With GGA-PBEsol, we obtain for HfVTi2O8 (Cmmm) (+1.6% uniaxial strain along [100], other dimensions held) a largest spin moment on one atom of 0.865 μB, an energy relative to the unstrained cell of 3.510 meV/atom and a uniaxial stress, positive in tension of 6.890 GPa.
Calculations on GeNi₃PdSi₃ (Pm) with WC yield a density of states within about 0.2 eV of the Fermi level of 0.277 states/eV per atom.
Calculations on CdHgTe₄Zn₂ (Cm) (ε_[010] = +1%, uniaxial) with PBE+D3(BJ) yield a mean electron effective mass of 0.04 electron masses.
Calculations on CoNiRu (C2/m) (ε_[010] = +3%, uniaxial) with r²SCAN yield a volume of 11.9 Å³ per atom.
With GGA-PBE, we obtain for w-BN (-3% equibiaxial strain in (0001)) a lowest optical phonon at the zone centre (negative if imaginary) of 476.2 cm⁻¹ and a mean electronic relative permittivity of 4.598. In experiments on unstrained BN (F-43m), the electronic permittivity is 4.5.
Calculations on GeO₄Th (I4₁/amd) with HSE yield a calculated band gap of 5.82 eV.
Calculations on a 2D form of BiSbSe₃ with GGA-PBE yield an ionization potential of 5.63 eV.
With HSEsol, we obtain for ordered Mg₀.₅Zn₀.₅O (Cm) (at a pressure of 12 GPa) a calculated smallest direct gap of 3.828 eV. Measurements on Mg0.5Zn0.5O (alloy, P63mc) find a band gap of 4.5 eV (film).
With HSE, we obtain for wurtzite ClCu (P6₃mc) a calculated band gap of 2.37 eV. In the lab, ClCu (F-43m) shows an optical gap of 3.2 eV (Z3 exciton absorption).
With GGA-PBE, we obtain for AsBrCaCd (Pmm2) an elastic Debye temperature of 126.3 K.
With r²SCAN, we obtain for Cs₂MnO₃Rb (P2₁2₁2₁) a net magnetic moment of 0.00 μB per atom.
With SCAN, we obtain for fcc Ir (Fm-3m) a density of states within about 0.2 eV of the Fermi level of 0.769 states/eV per atom and a mean Fermi velocity of 8.996 10⁵ m/s.
With MACE-MPA-0 (machine-learned potential), we obtain for AlPbO2 (P63/mmc) a lowest optical phonon at the zone centre (negative if imaginary) of 33.14 cm⁻¹.
Calculations on KLaO₆Sn₂ (I4̄2m) with GGA-PBEsol (remark: doubtful) yield a hole mass (harmonic mean over directions) of 1.372 m_e.
With optB88-vdW, we obtain for tetragonal Bi₂Pd (ε_[110] = -3.6%, uniaxial) a calculated band gap of 0.00 eV. In experiments on unstrained Bi2Pd (β, I4/mmm), the band gap is 0 eV (a metal, no gap).
With GGA-PBEsol, we obtain for Sr3ZrIrO7 (I4mm) a calculated band gap of 0.00 eV.
With GGA-PBEsol, we obtain for ilmenite-type MgO₃Sn (R3̄) (ε_[0001] = +1.5%, uniaxial) a volume of 11.4 Å³ per atom.
With GFN1-xTB (tight binding), we obtain for Al₂Ga₆NP₇ (Pm) (-0.8% equibiaxial strain in (100)) an energy relative to the unstrained cell of 1.207 meV/atom and a mean in-plane stress, positive in tension of -1.161 GPa.
With GFN1-xTB (tight binding), we obtain for Pd a shear modulus (Hill average) of 12.65 GPa, a Young's modulus (Hill average) of 36.90 GPa, an elastic constant C11 of 154.9 GPa, an elastic constant C12 of 147.2 GPa, an elastic constant C44 of 26.35 GPa and a Poisson's ratio (Hill average) of 0.459. Experiment gives Pd (Fm-3m) a shear modulus of 43.6 GPa (fcc), a Young's modulus of 113 GPa (fcc), a C11 of 227 GPa (single crystal), a C12 of 176 GPa (cubic, single crystal, 298 K, adiabatic), a C44 of 71.7 GPa (single crystal) and a Poisson's ratio of 0.39 (polycrystal, 295 K).
Calculations on GaN₃Sc₂ (P3m1) with SevenNet-l3i5 (machine-learned potential) yield a formation energy of -1.24 eV per atom.
With SevenNet-0 (machine-learned potential), we obtain for CaGeMg (F4̄3m) (-2% equibiaxial strain in (111)) an energy relative to the unstrained cell of 4.551 meV/atom and a mean in-plane stress, positive in tension of -1.423 GPa.
Calculations on GeO₈SiSn₂ (C2) (ε_[100] = +3%, uniaxial) with GGA-PBEsol yield a calculated smallest direct gap of 2.666 eV.
With SCAN, we obtain for LaRu₃Si₂ (P6/mmm) (remark: doubtful: it includes the strain energy of another functional's geometry) a formation energy of -0.68 eV per atom.
With r²SCAN, we obtain for ordered HgSe₀.₈Te₀.₂ (I4̄m2) (ε_[001] = -3%, uniaxial) a mean transverse strain of 1.277 %.